Simulation summary

Crystal & Symmetry & Method & Remark & Result & measured \\
\hline
Ni3IrH & Pm-3m & r2SCAN meta-GGA & - & volume per atom 9.6 Å3/atom & - \\
Ag2O2Pd & Immm & r2SCAN meta-GGA & - & density ρ 8.63 g/cc; ΔE vs. competing phases 33 meV per atom; cohesive energy per atom 3.42 eV/atom & - \\
F7Fe3K & R-3 & r2SCAN+U+rVV10 & the magnetic order is undecided & maximum on-site magnetic moment 3.42 Bohr magnetons; μ_0M_s 0.80 T; energy gain of the FM state over the most stable alternative spin configuration 0.0 meV per magnetic atom & - \\
La2CuO4 & Cmce & r2SCAN meta-GGA & - & net magnetic moment μ 0.00 μB/atom & - \\
N5TaTi4 & P-6m2 & r2SCAN meta-GGA & - & bulk elastic modulus 307 GPa & - \\
TlWCl6 & I-4m2 & r2SCAN meta-GGA & - & density ρ 4.16 g/cc; ΔE vs. competing phases 0 meV per atom; cohesive energy per atom 3.35 eV/atom & - \\
C3CuFeN3 & P-1 & r2SCAN meta-GGA & - & maximum on-site magnetic moment 3.20 Bohr magnetons; μ_0M_s 0.00 T; energy gain of the FM state over the most stable alternative spin configuration -10 meV per magnetic atom & - \\
AlOCl & Pca21 & HSE06 hybrid DFT & - & calculated smallest direct band-gap energy Eg,dir 5.61 eV & - \\
AsCsMg & P63/mmc & r2SCAN+rVV10 & - & density ρ 3.76 g/cc; cohesive energy per atom 2.58 eV/atom & - \\
AsCa2GePd4 & Pmn21 & r2SCAN meta-GGA & - & density ρ 7.34 g/cc; cohesive energy per atom 4.25 eV/atom; DOS at EF 0.302 per eV per atom & - \\
TaNiGa & F-43m & DFT (PBE) & - & density ρ 10.82 g/cc; cohesive energy per atom 5.51 eV/atom & - \\
N2STi2 & P63/mmc & r2SCAN meta-GGA & - & volume per atom 12.0 Å3/atom & - \\
Fe3WZr2 & P63/mmc & DFT (PBE) & - & density ρ 9.64 g/cc; ΔE vs. competing phases 50 meV per atom; cohesive energy per atom 6.13 eV/atom; DOS at EF 0.99 per eV per atom & - \\
Ruddlesden-Popper F7K3Mn2 & - & r2SCAN+U & - & net magnetic moment μ 0.00 μB/atom & - \\
CsHo3Te5 & Pnma & r2SCAN+rVV10 & 4f moments left out & net magnetic moment μ 0.00 μB/atom & - \\
KV2OF5 & Imma & HSE06 hybrid DFT & - & calculated energy band gap 0.00 eV & - \\
EuAuGe & P63/mmc & r2SCAN meta-GGA & - & volume per atom 23.7 Å3/atom & EuAuGe (Imm2): volume 22.27 Å³/atom (diffraction) \\
Na2Li3Fe5O10 & P-1 & r2SCAN+U & - & ΔEf -1.85 eV/atom & - \\
AgAuI2 & P-42m & r2SCAN+rVV10 & - & density ρ 7.08 g/cc; ΔE vs. competing phases 23 meV per atom; cohesive energy per atom 2.61 eV/atom & - \\
VBr3 & P63/mcm & r2SCAN+rVV10 & - & ΔEf -1.13 eV/atom & VBr3 (R-3): formation enthalpy -433.5 kJ/mol, or -1.123 eV/atom (298 K) \\
Al2Pt5Si & Pbam & DFT (PBE) & - & ΔEf -0.78 eV/atom & - \\
GdPPt & P-6m2 & DFT (PBEsol) & - & energy to promote an f electron to empty band states (Hubbard-I limit) 7.9 eV & - \\
Cs2AlF7 & P4/mmm & DD-r2SCANH with spin-orbit coupling & - & excess of the smallest direct bandgap over the fundamental bandgap at the DD-r2SCANH level 0.15 eV & - \\
Co2TeSe & Pmmn & r2SCAN+rVV10 & - & density ρ 8.02 g/cc; ΔE vs. competing phases 91 meV per atom; cohesive energy per atom 3.93 eV/atom; DOS at EF 0.62 per eV per atom & - \\